DFT results

When CdF2 (fluorite, Fm-3m) is measured, the electron affinity is 4 eV (single crystal, photoemission yield). When fluorite cadmium difluoride(110) surface (7.7 Å thick film) is calculated with HSE06@PBE, the E<sub>vac</sub> − E<sub>CBM</sub> is 4.33 eV.
When a free-standing 2D crystal of rhombohedral boron nitride (2-layer slab) is calculated with DFT (LDA) (remark: doubtful), the ionization potential is 6.11 eV.
When Ni4AgCuSnSb in I-4m2 is calculated with PET-OMat-S (machine-learned potential), the formation energy from the elements is -0.07 eV atom⁻¹.
When V<sub>Al</sub><sup>×</sup> in ScAlCTe in R3m, No. 160 (28-atom supercell) is calculated with DFT (PBE) (remark: doubtful: the moment doesn't fit the electron count, so bands are partly filled on this k-mesh), the total magnetic moment per cell is 1.421 Bohr magnetons and the largest on-site spin moment is 0.379 Bohr magnetons.
When Zn<sub>Hg</sub><sup>×</sup> (site 2 of 2) in CdHg<sub>2</sub>ZnTe<sub>4</sub> in I-4, No. 82 (32-atom simulation cell, with respect to the elemental phases) is calculated with PET-MAD-S 1.6 (machine-learned potential), the formation enthalpy is -0.63 eV.
When a slab cut parallel to the (11-20) plane of NiCu (parent-cubic {110} orientation, thickness of about 7 Å, with replacement of the outermost copper by silver) is calculated with DFT (PBEsol), the net spin moment is 0.19 μB per atom.
We ran DFT (PBE) on V<sub>Cd</sub><sup>×</sup> in cadmium thiogallate (CdGa<sub>2</sub>S<sub>4</sub>) (35-atom supercell) and found that its mean radial displacement of the defect's first coordination shell (positive outward) is -0.172 Å and its maximum host-atom displacement Δr<sub>max</sub> is 0.191 Å.
When WGeSi(100) surface in I4mm, No. 107 (4.9 Å thick film) is calculated with DFT (PBE), the average DOS within approximately ±0.2 eV of the Fermi level is 0.484 states/eV per atom.
When LaRu<sub>2</sub>Si<sub>2</sub>(101) surface in I4/mmm, No. 139 (11.7 Å thick film) is calculated with DFT (PBE), the E<sub>surf</sub> is 1.94 J/m^2.
When V<sub>Te</sub><sup>×</sup> (6-fold site) in a sheet of antimony tritelluride (with -2% equibiaxial in-plane strain applied to a 45-atom cell) is calculated with PW91 (remark: doubtful), the total magnetic moment per cell is 0.500 Bohr magnetons and the largest on-site spin moment is 0.049 Bohr magnetons.
When ordered AlP<sub>0.6</sub>As<sub>0.4</sub>(11-20) surface in R3m, No. 160 (7.9 Å thick film) is calculated with DFT (PBE), the calculated band gap E<sub>g</sub> is 1.26 eV.
When Mg<sub>Al</sub> in InAlO<sub>3</sub> in P6<sub>3</sub>/mmc, No. 194 (1/6 substitution) is calculated with DFT (PBE), the total magnetic moment per cell is 0.998 Bohr magnetons and the largest on-site spin moment is 0.124 Bohr magnetons.
When the (100) surface of CoPtGeSi in P21 (14.3 Å film) is calculated with PET-OMat-S (machine-learned potential), the E<sub>surf</sub> is 0.65 J/m^2.
When Ga substituting for Co in costibite CoSbS in Pmn21 (1 in 8) is calculated with DFT (PBEsol), the substitutional energy is 1.45 eV.
Measurements on NiS (R3m) find a volume of 13.96 Å³/atom (diffraction). We ran DFT (PBEsol) on millerite (NiS) in R3m and found that its volume is 13.2 Å^3/atom.
When ordered MgAl<sub>0.25</sub>In<sub>0.75</sub> in R-3m, No. 166 is calculated with PET-MAD-S 1.6 (machine-learned potential), the volume is 21.8 Å^3/atom.
When the (100) surface of TiPdSi2 in Pmn21 (5.9 Å film) is calculated with WC (remark: doubtful: it includes the strain energy of another functional's geometry), the E<sub>surf</sub> is 1.36 J/m^2.
We ran SevenNet-l3i5 (machine-learned potential) on CaFe<sub>2</sub>PAs(100) surface in I4mm, No. 107 (7.7 Å thick film) and found that its E<sub>surf</sub> is 1.17 J/m^2.
We ran DFT (PBEsol) on NbVC in P21/m and found that its formation energy from the elements is -0.47 eV atom⁻¹.
We ran DFT (LDA) on a slab cut parallel to the (100) plane of ordered PtGe<sub>0.5</sub>Si<sub>0.5</sub> (about 7 Å thick, orientation given in the ordered crystal's axes, with tantalum in place of the outermost germanium) and found that its work function φ is 4.67 eV.
When a free-standing 2D crystal of rhombohedral tungsten(IV) sulfide (3-layer slab) is calculated with DFT (LDA) (remark: doubtful), the average electron effective mass is 0.31 mₑ.
We ran DFT (r2SCAN) on PaSO in F-43m, No. 216 and found that its volume is 18.2 Å^3/atom.
When N<sub>O</sub> in aluminium oxide in R-3, No. 148 (1/24 substitution) is calculated with DFT (r2SCAN), the substitutional energy is 5.60 eV.
When a (11-20)-oriented surface of GaVC2 in R3m (8.2 Å thick) is calculated with DFT (LDA), the E<sub>vac</sub> − E<sub>CBM</sub> is 4.24 eV.
We ran PET-OMat-S (machine-learned potential) on V<sub>Hf</sub><sup>×</sup> in ordered Hf<sub>0.25</sub>Zr<sub>0.75</sub> in P-6m2, No. 187 (zirconium-rich, 36 atoms/cell) and found that its formation enthalpy is 2.35 eV.
We ran DFT (r2SCAN) on Zr<sub>Y</sub> in YScF<sub>6</sub> in Fm-3m, No. 225 (1/4 substitution) and found that its calculated largest gap near E<sub>F</sub> is 6.964 eV and its calculated occupied-unoccupied gap is 0.000 eV.
We ran DFT (PBEsol) on Fe<sub>Co</sub> (site 4 of 4) in ordered CoGe<sub>0.125</sub>Si<sub>0.875</sub> in R3, No. 146 (1/16 substitution) and found that its lattice parameter a is 6.234 Å, its c is 15.31 Å, its average distance from the dopant site to its 13 nearest neighbors is 2.525 Å and its volume change per atom is 0.139 %.
We ran DFT (PBE) on C15 ZrMo2 in Fd-3m and found that its average DOS within approximately ±0.4 eV of the Fermi level is 0.652 states/eV per atom.
When Li<sub>2</sub>TaNbO<sub>6</sub> in R3, No. 146 is calculated with GW (G0W0 from PBE), the calculated band gap E<sub>g</sub> is 5.03 eV.
We ran PBE+D3 on V<sub>S</sub><sup>×</sup> (site 5 of 6) in MgHg<sub>2</sub>Zn<sub>3</sub>S<sub>6</sub> in Cm, No. 8 (24-atom simulation cell, with respect to the elemental phases) (remark: doubtful: it includes the strain energy of another functional's geometry) and found that its formation enthalpy is 1.96 eV.
When thallium monoselenide(101) surface in I4/mcm, No. 140 (5.2 Å thick film) is calculated with DFT (LDA), the nearest-neighbor distance averaged over all atoms is 2.725 Å, the slab thickness d between the centres of the outermost atoms is 3.933 Å and the shortest interatomic distance is 2.596 Å.
When HgAg3 in Pm-3m is calculated with LDA (VWN)+SOC, the average DOS within approximately ±0.2 eV of the Fermi level is 0.254 states/eV per atom and the avg. Fermi velocity v<sub>F</sub> is 12.80 10⁵ m/s.